formula  space group  system  observed  theory  remark  result
HgCd4Se2Te3  Imm2, No. 44  -  -  PBE  -  average volume per atom 33.9 Å³/atom
CrScO3  P4mm, No. 99  under 3 GPa  CrScO3 (Pnma) at ambient pressure: ordered moment 2.7 μB (for Cr, 1.5 K, neutron powder diffraction)  WC  -  largest local magnetic moment (spin contribution) 2.136 μB
SbSBr  Pnma  +1% biaxial strain in the (010) plane  -  PET-OMAD-S+D3(BJ) (machine-learned potential)  -  energy difference ΔE with respect to the unstrained lattice 0.810 meV/atom; half-trace of the in-plane stress tensor (compression negative) 0.527 GPa
InK3Cl6  Fm-3m, No. 225  under 1.5 GPa  -  r²SCAN  -  CBM effective mass 0.51 m_e
24R-SiC  -  -  SiC (cubic, F-43m): smallest direct gap 6.0 eV (300 K)  PBEsol  -  computed min. direct gap 2.715 eV
CoGa  R-3m  -  -  PBEsol  -  net magnetization 0.36 μB per atom
AlGa2ScO6  R3, No. 146  -  -  r²SCAN  doubtful: it includes the strain energy of another functional's geometry  formation energy -2.77 eV atom⁻¹
NbTaLi2S6  R3, No. 146  -  -  MACE-MPA-0 (machine-learned potential)  without LO-TO splitting  highest optical phonon frequency at Γ 432 cm-1
ZnMgO2  Cm, No. 8  uniaxial strain ∥ [100]: -3%  -  PBEsol  -  average volume per atom 11.7 Å³/atom
Cu3GeTe  Pmmm, No. 47  -  -  PBE  -  computed band gap 0.00 eV
MoW3Se8  Pmm2, No. 25  (010) plane strained biaxially by +3%  -  GFN1-xTB (tight binding)  -  CBM effective mass 0.85 m_e
HfNiSi  F-43m  -  -  HSE06  -  computed min. direct gap 1.610 eV
SnTiSr2O6  P4/m, No. 83  fixed Sr2HfSnO6 cell  -  PBE  -  CBM effective mass 0.41 m_e
Al4CuRh  P4/mmm, No. 123  -  -  PBEsol  -  formation energy -0.34 eV atom⁻¹
In4NPAs2  Pm, No. 6  Pm configuration, 46% heteroatomic pairs  -  PET-OMat-S (machine-learned potential)  -  energy measured from that of the Pm ordering with an unlike-pair fraction of 62% 18.88 meV/atom
Au2BrI  Amm2, No. 38  (010) plane strained biaxially by -2%  -  PBE+D3  doubtful: it includes the strain energy of another functional's geometry  energy difference ΔE with respect to the unstrained lattice 9.374 meV/atom
LaCsO2  P4mm, No. 99  -  -  LDA  -  a-axis lattice constant 4.361 Å; ρ 6.114 g cm⁻³; mean NN distance 2.410 Å
Sn4PtTe10  P-3m1  -  -  rev-vdW-DF2  -  average volume per atom 29.8 Å³/atom
VCr2Te4  C2/m, No. 12  (001) plane strained biaxially by -3%  -  LDA  -  average DOS within approximately ±0.2 eV of the Fermi level 0.611 states/eV per atom; spin polarization around the Fermi energy 35.64 %; largest local magnetic moment (spin contribution) 2.795 μB
Pb3Si  R3m, No. 160  -  -  PBE  -  average volume per atom 37.2 Å³/atom
TiO2  P6222, No. 180  -  TiO2 (anatase, I41/amd): smallest direct gap 3.5 eV  r²SCAN  -  computed min. direct gap 3.988 eV
La4Se3S2O2  Amm2, No. 38  -  -  MACE-MPA-0 (machine-learned potential)  -  lowest optical phonon frequency at Γ (imaginary shown as negative) -115.4 cm-1
HfFe2  Fd-3m  -  -  SevenNet-l3i5 (machine-learned potential)  -  average volume per atom 14.2 Å³/atom
Nb2SC MAX phase  P63/mmc  -  -  MACE-MPA-0 (machine-learned potential)  -  average volume per atom 13.9 Å³/atom